When ordered Ge$_{0.5}$Si$_{0.5}$SSe (C2) (C2 ordering, 67% unlike pairs) is calculated with r2SCAN meta-GGA, the a-axis lattice constant is 8.148 Å, the cell length b is 9.108 Å, the lattice parameter c is 5.669 Å, the calculated density is 3.533 g/cm^3 and the average nearest-neighbor distance is 2.201 Å.

When Ti$_2$Pt$_3$Se$_{10}$ (P$\bar{3}$m1) ((0001) plane strained biaxially by -2.4%) is calculated with GFN1-xTB (tight binding), the electronic density of states near the Fermi level (within about 0.4 eV) is 0.857 states/eV per atom, the E(ε) − E(0) is 5.401 meV per atom and the average in-plane normal stress (+ tensile, − compressive) is -1.671 GPa.

We ran rigid-ion Morse (force field) on ordered Mg$_{0.4}$Zn$_{0.6}$O (I$\bar{4}$m2) (uniaxially strained by +1.5% along [001]) and found that its V/N is 11.9 A^3/atom.

We ran GGA-PBEsol on Ba$_3$Si$_6$N$_2$O$_{12}$ (P$\bar{3}$) ([1$\bar{1}$00] axis strained by +2%, remaining dimensions unchanged) (remark: doubtful) and found that its orientationally averaged effective hole mass (harmonic average) is 1.842 m₀.

We ran DFT-LDA on Pd$_3$AlPb$_2$Br$_2$ (Imm2) (remark: doubtful: it includes the strain energy of another functional's geometry) and found that its formation enthalpy is -0.36 eV atom⁻¹.

In the lab, Ba3In2O6 (I4/mmm) shows a band gap of 2.8 eV (tetragonal, powder). When Ba$_3$In$_2$O$_6$ (I4/mmm) is calculated with PBEsol0, the computed VBM–CBM gap is 2.95 eV.

We ran HSEsol on a sheet of TeMoO6 and found that its computed minimum direct band gap is 1.127 eV.

When Cu$_2$CdSnO$_4$ (P$\bar{3}$m1) is calculated with PET-OMat-S (machine-learned potential), the V/N is 15.1 A^3/atom.

When HfNb$_3$Si$_3$Ge (Pm) is calculated with GGA-PBE, the electronic density of states near the Fermi level (within about 0.2 eV) is 0.572 states/eV per atom.

We ran r2SCAN meta-GGA on GaAlAsSb (Pmm2) (-2.25% uniaxial strain along [100]) and found that its computed minimum direct band gap is 0.578 eV.

We ran PET-OMAD-S+D3(BJ) (machine-learned potential) on Hf2TiS3Se3 (P3m1) (-2.4% biaxial strain in the (0001) plane) and found that its E(ε) − E(0) is 10.35 meV per atom and its average in-plane normal stress (+ tensile, − compressive) is -3.526 GPa.

When Ti$_2$VTa$_2$C$_5$ (R$\bar{3}$m) ((0001) plane strained biaxially by +1.5%) is calculated with PET-OMAD-S (machine-learned potential), the E(ε) − E(0) is 7.004 meV per atom and the average in-plane normal stress (+ tensile, − compressive) is 7.277 GPa.

When Mg2Mn3AlSe8 (R-3m) is calculated with vdW-DF-cx, the magnetic moment per atom is 0.85 Bohr magnetons per atom.

We ran WC on YAgO$_2$ (P$\bar{6}$m2) (P$\bar{6}$m2 before relaxation) and found that its formation enthalpy is -2.12 eV atom⁻¹.

We ran SevenNet-0 (machine-learned potential) on Sr$_2$TiNbO$_6$ (P4/mmm) and found that its V/N is 13.0 A^3/atom.

When Zr$_3$SiO$_8$ (Pmm2) (fixed Zr$_3$TiO$_8$ cell) is calculated with GGA-PBEsol, the average nearest-neighbor distance is 1.917 Å and the ⟨d$_{NN}$⟩ (Si site, 4-fold coordination) is 1.813 Å.